- rhombohedral V3CrTe6 (vanadium chromium telluride) [R-3, No. 148]: GGA-PBE computed band gap 0.0 eV
- hexagonal GaP(10-10) slab, d_slab = 13.4 Å: HSE06@PBE computed band gap 2.1 eV [measured: GaP (wurtzite, P63mc): band gap = 2.13 eV (nanostructure, 4 K)]
- monoclinic PbSn2O3 (lead tin oxide) [P2_1/m, No. 11], two-dimensional (2D) nanosheet, N = 2 layers: HSE06@PBE computed band gap 2.1 eV
- rhombohedral WO3 (tungsten oxide) [R-3m, No. 166]: GGA-PBE computed band gap 0.7 eV [measured: WO3 (P21/c): band gap = 2.7 eV (n-type)]